Calculated properties

## MgCd2Te3 (Cc)
hybrid DFT (HSE06) results
theoretical minimum direct band gap: 2.15 eV

## ScTlSiSeS3 (P21)
hybrid DFT (HSE06) results
theoretical minimum direct band gap: 2.96 eV
theoretical band-gap energy (incl. SOC): 2.81 eV

## In2BaP2 (P63/mmc)
r2SCAN+rVV10 results
theoretical minimum direct band gap: 0.54 eV

## BaPbS2 (R-3m)
hybrid DFT (HSE06) results
theoretical minimum direct band gap: 2.55 eV

## Ba3Hf2Nb2O12 (Pn-3m)
hybrid DFT (HSE06) results
theoretical minimum direct band gap: 3.99 eV
calculated density: 6.98 g/cc
decomposition energy ΔEd (compound minus competing phases): 28 meV per atom

## AsN (arsenic nitride) (P63mc)
hybrid DFT (HSE06) results
theoretical minimum direct band gap: 3.07 eV
theoretical band-gap energy (incl. SOC): 2.21 eV

## Ga2Ge2O7 (C2/c)
hybrid DFT (HSE06) results
theoretical minimum direct band gap: 4.79 eV
theoretical band-gap energy (incl. SOC): 4.79 eV

## Ag2MoO4 (silver molybdate) (Pnnm)
hybrid DFT (HSE06) results
theoretical minimum direct band gap: 2.43 eV
theoretical band-gap energy (incl. SOC): 2.37 eV
lab value: Ag2MoO4 (Fd-3m): optical gap 3.38 eV (the highest of five samples, the lowest being 3.30 eV, at an unstated temperature, by diffuse reflectance, on a powder)

## ordered Ga0.5Al1.5O3 (Pc)
hybrid DFT (HSE06) results
theoretical minimum direct band gap: 6.92 eV
theoretical band-gap energy (incl. SOC): 6.87 eV
calculated density: 4.68 g/cc
decomposition energy ΔEd (compound minus competing phases): 16 meV per atom
lab value: Ga0.5Al1.5O3 (alloy, R-3c): band gap 7.88 eV (film, XPS energy-loss onset)

## ZrW2O8 (zirconium tungstate) (P21/m)
hybrid DFT (HSE06) results
theoretical minimum direct band gap: 3.85 eV
lab value: ZrW2O8 (P213): optical gap 4.0 eV (at an unstated temperature)

## Sr12Ge3SiO8 (I23)
hybrid DFT (HSE06) results
theoretical minimum direct band gap: 1.59 eV
theoretical band-gap energy (incl. SOC): 1.54 eV

## Zn2(NH2)F3 (C2)
hybrid DFT (HSE06) results
theoretical minimum direct band gap: 5.33 eV
calculated density: 2.76 g/cc
decomposition energy ΔEd (compound minus competing phases): 25 meV per atom

## ZnBa3O4 (Pmm2)
hybrid DFT (HSE06) results
theoretical minimum direct band gap: 2.60 eV

## PbTiO3 (R-3)
hybrid DFT (HSE06) results
theoretical minimum direct band gap: 3.78 eV
theoretical band-gap energy (incl. SOC): 3.06 eV

## ordered Hg0.5Cd0.5O (C2/m)
HSE06+D3 results
theoretical minimum direct band gap: 2.09 eV
theoretical band-gap energy (incl. SOC): 2.09 eV
calculated density: 9.50 g/cc
decomposition energy ΔEd (compound minus competing phases): -10 meV per atom

## Al2CaC2 (P-3m1)
hybrid DFT (HSE06) results
theoretical minimum direct band gap: 2.76 eV

## ZnCd2HgO4 (Pmn21)
hybrid DFT (HSE06) results
theoretical minimum direct band gap: 0.75 eV
theoretical band-gap energy (incl. SOC): 0.72 eV

## Y7LaO12 (C2/c)
hybrid DFT (HSE06) results
theoretical minimum direct band gap: 5.64 eV
calculated density: 5.20 g/cc
decomposition energy ΔEd (compound minus competing phases): 13 meV per atom

## BiO2 (C2/c)
hybrid DFT (HSE06) results
theoretical minimum direct band gap: 1.84 eV
lab value: BiO2 (monoclinic, C2/c): optical gap 2.0 eV (powder, UV-Vis diffuse reflectance)

## Al2BeMgSi2N6 (P1)
r2SCAN0 results
theoretical minimum direct band gap: 7.55 eV
calculated density: 3.26 g/cc
decomposition energy ΔEd (compound minus competing phases): 47 meV per atom

## Ca3V2O8 (R-3c)
hybrid DFT (HSE06) results
theoretical minimum direct band gap: 5.01 eV
lab value: Ca3V2O8 (R3c): optical gap 3.5 eV (fundamental absorption boundary, optical absorption)

## AlZn6AgTe2S6 (Fmm2)
hybrid DFT (HSE06) results
theoretical minimum direct band gap: 2.50 eV
theoretical band-gap energy (incl. SOC): 2.44 eV

## MoSc6O12 (R-3)
hybrid DFT (HSE06) results
theoretical minimum direct band gap: 4.06 eV
theoretical band-gap energy (incl. SOC): 3.95 eV
calculated density: 4.33 g/cc
decomposition energy ΔEd (compound minus competing phases): 38 meV per atom

## B2AsP (Pna21)
hybrid DFT (HSE06) results
theoretical minimum direct band gap: 1.82 eV
theoretical band-gap energy (incl. SOC): 1.78 eV

## Ta3Bi2RbCs2O12 (C2/m)
r2SCAN+rVV10 results
theoretical minimum direct band gap: 3.56 eV

## Y3CaNa3O7 (R3)
hybrid DFT (HSE06) results
theoretical minimum direct band gap: 5.94 eV
calculated density: 4.30 g/cc
decomposition energy ΔEd (compound minus competing phases): 15 meV per atom

## Cd2SrAs2 (P-3m1)
hybrid DFT (HSE06) results
theoretical minimum direct band gap: 0.93 eV
theoretical band-gap energy (incl. SOC): 0.82 eV

## GdTiTaO6 (gadolinium titanium tantalate) (P212121)
hybrid DFT (HSE06) results
theoretical minimum direct band gap: 4.90 eV

## Cr2Te4O11 (P21/c)
hybrid DFT (HSE06) results
theoretical minimum direct band gap: 3.72 eV
theoretical band-gap energy (incl. SOC): 3.61 eV

## MgTlLiNaSbSe4 (R3m)
DFT (r2SCAN) results
theoretical minimum direct band gap: 0.86 eV

## ZnCN2 (zinc cyanamide) (I-42d)
hybrid DFT (HSE06) results
theoretical minimum direct band gap: 4.50 eV
calculated density: 5.77 g/cc
decomposition energy ΔEd (compound minus competing phases): 376 meV per atom

## S3O9 (sulfur trioxide trimer) (R3m)
hybrid DFT (HSE06) results
theoretical minimum direct band gap: 7.58 eV